Simulation summary

We ran LDA on rhombohedral InGaSeTe in R3m, No. 160 and found that its bulk modulus B0 is 29 GPa.

We ran PBE on tetragonal HfNbC₂ in P4/mmm, No. 123 and found that its c13 is 107.5 GPa, its c33 is 605.6 GPa, its c44 is 178.4 GPa, its polycrystalline Poisson's ratio ν (Hill average) is 0.200, its longitudinal sound speed in the polycrystalline material is 7.195 km s⁻¹ and its polycrystalline shear wave velocity is 4.408 km s⁻¹.

When BaCaLuAsO6 in P42/mmc (-1% biaxial strain in the (001) plane) is calculated with PBE, the V/N is 13 A^3/atom.

We ran PET-OMAD-S (machine-learned potential) on α-TeO₂ and found that its V/N is 15 A^3/atom. Measurements on it find a volume of 14.70 Å³/atom (diffraction).

We ran PW91 on a freestanding sheet of CrCl₃ (lattice parameters set to CrBr₃ values) and found that its IP is 7.0 eV.

When Ba2AuInCl8 in P4mm (at 2 GPa) is calculated with PBE+D4, the calculated VBM–CBM gap is 0.0 eV.

We ran PBE0@PBE on a sheet of As2Se3 (-1.2% uniaxial strain in its plane, at right angles to a shortest lattice vector) and found that its IP is 5.9 eV.

When tetragonal Li₂ZnSnS₄ in I4̄2m, No. 121 (uniaxial strain ε = +0.75% along [100]) is calculated with PBE, the strain energy is 0.122 meV atom⁻¹ and the σ (uniaxial, tension positive) is 0.248 GPa.

When beta-CsCoO₂ is calculated with PBE+U, the E_f is -1.5 eV atom⁻¹.

When trigonal ZrMoN₂ in P3̄m1, No. 164 (biaxially strained by +1.5% in the (112̄0) plane) is calculated with SCAN, the calculated VBM–CBM gap is 0.0 eV.

When tetragonal SrCl₂ in I4₁/amd, No. 141 is calculated with HSE06, the calculated VBM–CBM gap is 6.9 eV. As measured, SrCl2 (Fm-3m) has a band gap of 7.5 eV (Cl K and L2).

We ran PBEsol on GaScO3 in C2/m and found that its calculated minimum direct band gap is 4.084 eV.

We ran r2SCAN+D3(BJ) on antifluorite Rb2Te in Fm-3m and found that its polycrystalline Poisson's ratio ν (Hill average) is 0.321, its longitudinal sound speed in the polycrystalline material is 2.513 km s⁻¹, its polycrystalline shear wave velocity is 1.290 km s⁻¹ and its elastic Debye temperature θD is 116.1 K.

We ran BLYP on C16 Zr₂Ni in I4/mcm, No. 140 (biaxially strained by +1.6% in the (001) plane) and found that its average DOS within approximately ±0.2 eV of the Fermi level is 1.217 states/eV per atom, its strain energy is 5.199 meV atom⁻¹ and its mean biaxial stress (tension positive) is 2.571 GPa.

When Cd2ZnS3 in I-4m2 is calculated with r2SCAN, the hole conductivity effective mass (directional harmonic mean) is 0.374 m_0.

When rhombohedral YBiAl₂O₆ in R32, No. 155 is calculated with HSE06, the calculated minimum direct band gap is 3.734 eV.

We ran PBEsol on tetragonal ScGaAlN₃ in I4mm, No. 107 (biaxially strained by -3% in the (001) plane) and found that its lattice parameter along the a axis is 2.957 Å, its c-axis lattice parameter is 13.00 Å, its mass density is 5.369 g/cm^3, its mean nearest-neighbour distance is 2.054 Å, its shortest Sc–X distance (X in the first shell) is 2.095 Å and its distance from Sc to its farthest first-shell neighbor is 2.241 Å.

We ran r2SCAN on monoclinic Ta₃CN₂ in C2/m, No. 12 (uniaxial strain ε = +1% along [100]) and found that its average DOS within approximately ±0.4 eV of the Fermi level is 0.340 states/eV per atom, its strain energy is 1.262 meV atom⁻¹ and its σ (uniaxial, tension positive) is 3.842 GPa.

When trigonal TaNbC in P3m1, No. 156 (biaxially strained by -1.5% in the (0001) plane) is calculated with PBEsol, the average DOS within approximately ±0.2 eV of the Fermi level is 0.289 states/eV per atom, the strain energy is 11.01 meV atom⁻¹ and the mean biaxial stress (tension positive) is -8.609 GPa.

We ran MACE-MPA-0 (machine-learned potential) on NiPdGe2Co4O8 in C2/m and found that its V/N is 11 A^3/atom.

When rock-salt AlAs in Fm3̄m, No. 225 is calculated with r2SCAN, the average DOS within approximately ±0.2 eV of the Fermi level is 0.353 states/eV per atom, the Fermi velocity averaged over the Fermi surface is 7.337 10⁵ m/s and the energy difference ΔE with respect to the zincblende phase is 368.8 meV atom⁻¹.

When ScNbMnCo in P4mm (on the lattice of ScVMnCo) is calculated with PBE (remark: doubtful), the average DOS within approximately ±0.2 eV of the Fermi level is 0.402 states/eV per atom.

When trigonal TaWMoS₆ in P3m1, No. 156 (biaxially strained by -0.75% in the (0001) plane) is calculated with rVV10, the average DOS within approximately ±0.2 eV of the Fermi level is 0.276 states/eV per atom, the strain energy is 1.670 meV atom⁻¹ and the mean biaxial stress (tension positive) is -1.955 GPa.

When ScAlSiO in R-3m is calculated with LDA, the V/N is 15 A^3/atom.

We ran PBE on tetragonal PbTiO3 in P4mm and found that its lattice parameter along the a axis is 3.842 Å, its c-axis lattice parameter is 4.761 Å, its mass density is 7.162 g/cm^3, its mean nearest-neighbour distance is 1.993 Å, its shortest O–X distance (X in the first shell) is 1.747 Å and its distance from O to its farthest first-shell neighbor is 1.992 Å. Experiment gives it a = 3.9, c = 4.14 Å (tetragonal perovskite (E2_1)) and a density of 7.82 g/cm³ (macedonite, tetragonal perovskite).

We ran PBEsol on tetragonal KLaHfSnO₆ in P4mm, No. 99 and found that its V/N is 13 A^3/atom.

We ran PBEsol on monoclinic LiNbS₃ in C2/m, No. 12 and found that its mass density is 3.451 g/cm^3, its mean nearest-neighbour distance is 2.450 Å, its lattice parameter along the a axis is 6.053 Å, its lattice constant b is 10.57 Å, its c-axis lattice parameter is 6.220 Å and its conventional unit cell angle β is 108.6 °.

We ran PET-OMAD-S (machine-learned potential) on TaNbSiGe in Pmm2 (remark: without LO-TO splitting) and found that its highest Γ-point phonon frequency is 412 1/cm.

We ran LDA on rhombohedral YAlN₂ in R3̄m, No. 166 and found that its V/N is 11 A^3/atom.

We ran r2SCAN on trigonal In₂GaAs₂Sb in P3̄m1, No. 164 (-2.4% equibiaxial strain in (0001), other strain components zero) (remark: without LO-TO splitting) and found that its highest Γ-point phonon frequency is 162 1/cm.

We ran PBE on tetragonal La₂NiAl₈ in P4/mmm, No. 123 ([001], [110] shear strain component = +3.38%) and found that its average DOS within approximately ±0.4 eV of the Fermi level is 0.399 states/eV per atom, its strain energy is 3.125 meV atom⁻¹ and its shear stress σs is 1.482 GPa.

We ran SevenNet-l3i5 (machine-learned potential) on cubic VRuSi in F4̄3m, No. 216 and found that its bulk modulus B0 is 206 GPa.